PET-OMat-S (machine-learned potential) run on tetragonal W₂MoO₉ in P4/mmm, No. 123 finished: lowest zone-center optical phonon frequency (negative if imaginary) = -319.0 cm⁻¹
LDA run on orthorhombic Ba₂CaZr₃O₉ in Cmmm, No. 65 (remark: doubtful) finished: reciprocal of the direction-averaged inverse hole effective mass = 1.191 m_0
WC run on tetragonal TiNbO₄ in P4̄m2, No. 115 (remark: doubtful: it includes the strain energy of another functional's geometry) finished: ΔEf = -2.75 eV/atom
LDA run on tetragonal Sr₂MoCrO₆ in P4/mmm, No. 123 (remark: not the ground state; doubtful) finished: largest atomic spin magnetic moment = 1.751 μB
GGA-PBE run on BaHF in F-43m (remark: doubtful) finished: reciprocal of the direction-averaged inverse hole effective mass = 6.681 m_0
LDA run on orthorhombic Ta₂O₅ in Pbam, No. 55, biaxial ε∥ = -1.2%, (010) plane finished: largest Ta–ligand distance in the first coordination shell = 2.022 Å, (010) out-of-plane strain = 0.650 %
GGA-PBE run on tetragonal HfZrNb₂O₈ in P4̄m2, No. 115, under biaxial strain of +2% in the (001) plane, other dimensions fixed finished: mean nearest-neighbour distance = 2.073 Å, d_min(Zr–first shell) = 2.089 Å, largest Zr–ligand distance in the first coordination shell = 2.089 Å
LDA run on rhombohedral Al₂PAs in R3m, No. 160 finished: average volume per atom = 21.1 A^3/atom
rev-vdW-DF2 run on SiC11 in P-6m2 finished: unit-cell edge length a = 2.602 Å, c = 20.45 Å, calculated density = 2.219 g/cm^3, mean nearest-neighbour distance = 1.502 Å
PET-OMat-S (machine-learned potential) run on rhombohedral Mn₂CoPdSb₂ in R3m, No. 160 finished: bulk modulus B0 = 106 GPa
GGA-PBEsol run on trigonal Ge₂SbGaTe₅ in P3m1, No. 156 (remark: doubtful: it includes the strain energy of another functional's geometry) finished: ΔEf = -0.12 eV/atom
GGA-PBE run on RbPbBr2I in P4/mmm finished: ΔEf = -1.25 eV/atom
r²SCAN run on δ-WN in P6̄m2, No. 187 finished: bulk modulus B0 = 401 GPa; vs experimental value: bulk modulus 383 GPa
PET-OMat-S (machine-learned potential) run on Hf2N in P42/mnm, +2.4% biaxial strain in the (110) plane finished: E_strained − E_unstrained = 16.91 meV atom⁻¹, average in-plane stress (tensile positive) = 7.612 GPa
GGA-PBE run on tetragonal TeS₂ in P4₃2₁2, No. 96 finished: average volume per atom = 28.3 A^3/atom
GGA-PBEsol run on orthorhombic Ba₂TiPbO₆ in Amm2, No. 38 finished: electron band mass = 0.54 m_0
GW (G0W0@PBE) run on orthorhombic MgZnO₂ in Pmn2₁, No. 31 finished: calculated band gap = 3.60 eV; vs experimental value: MgZnO2 (alloy, P63mc): band gap 4.5 eV (film)
vdW-DF run on orthorhombic BiSBr in Pmmn, No. 59 finished: calculated band gap = 1.41 eV; vs experimental value: BiSBr (Pnma): band gap 1.95 eV (experimental value quoted from Springer Materials)
PET-OMat-S (machine-learned potential) run on Mg4CdZnO6 in P2/m finished: Voigt–Reuss–Hill shear modulus = 78.92 GPa, polycrystalline Young's modulus (Hill) = 200.5 GPa
HSEsol run on trigonal SnGe₃ in P3m1, No. 156, uniaxial [0001] strain of +2.4%, laterally clamped (remark: doubtful: the step to a band edge, which was taken from another method's bands, may not hold here) finished: calculated band gap = 0.00 eV
MACE-MPA-0 (machine-learned potential) run on rhombohedral NbTi₃C₄ in R3̄m, No. 166 finished: Voigt–Reuss–Hill shear modulus = 196.9 GPa, polycrystalline Young's modulus (Hill) = 478.6 GPa, second-order elastic constant C11 = 530.5 GPa, second-order elastic constant C12 = 143.6 GPa, second-order elastic constant C13 = 166.6 GPa, second-order elastic constant C33 = 510.3 GPa; vs experimental value: Ti0.75Nb0.25C (alloy, Fm-3m): Young's modulus 497 GPa (nanoindentation)
LDA run on delta3-MoN, under biaxial strain of +2% in the (0001) plane, other dimensions fixed finished: DOS within ~0.4 eV of EF = 0.395 states/eV per atom, E_strained − E_unstrained = 18.36 meV atom⁻¹, average in-plane stress (tensile positive) = 14.82 GPa
GGA-PBE run on monoclinic In₈N₇As in Cm, No. 8 finished: d_min(As–first shell) = 2.525 Å, largest As–ligand distance in the first coordination shell = 2.587 Å
PET-OMat-S+D3(BJ) (machine-learned potential) run on orthorhombic SnO in Pmn2₁, No. 31, -0.5% strain applied along the [001] axis finished: E_strained − E_unstrained = 0.049 meV atom⁻¹, applied uniaxial stress (σ > 0 for tension) = -0.117 GPa
GGA-PBEsol run on Hf2W3N5 in I4/mmm finished: calculated density = 15.33 g/cm^3, mean nearest-neighbour distance = 2.141 Å, unit-cell edge length a = 3.093 Å, c = 22.16 Å, average nearest-neighbor distance at the 6-coordinate W site = 2.215 Å
HSE run on hexagonal HgZnSe₂ in P6₃mc, No. 186, keeping the HgZnS₂ lattice finished: calculated minimum direct band gap = 0.792 eV
GGA-PBE run on rock-salt ZrN in Fm3̄m, No. 225 finished: average volume per atom = 12.2 A^3/atom; vs experimental value: volume 11.99 Å³/atom (diffraction)
GGA-PBE run on tetragonal Ga₅AsSb₄ in I4̄m2, No. 119, under biaxial strain of +2% in the (110) plane, other dimensions fixed finished: E_strained − E_unstrained = 6.942 meV atom⁻¹, average in-plane stress (tensile positive) = 1.972 GPa
r2SCAN+D4 run on rhombohedral Ag₃AsSe₃ in R3c, No. 161 finished: electron band mass = 0.40 m_0
GW (G0W0@PBE) run on CaTiO3 in Pm-3m, on the lattice of SrTiO3 finished: calculated band gap = 3.16 eV; vs experimental value: unstrained CaTiO3 (Pnma): band gap 3.5 eV (approximate value)
EAM (force field) run on WCoAl10 in R-3 finished: lowest zone-center optical phonon frequency (negative if imaginary) = 58.51 cm⁻¹
r2SCAN+rVV10 run on NaLaBiI in P4/mmm (remark: doubtful: it includes the strain energy of another functional's geometry) finished: ΔEf = -1.34 eV/atom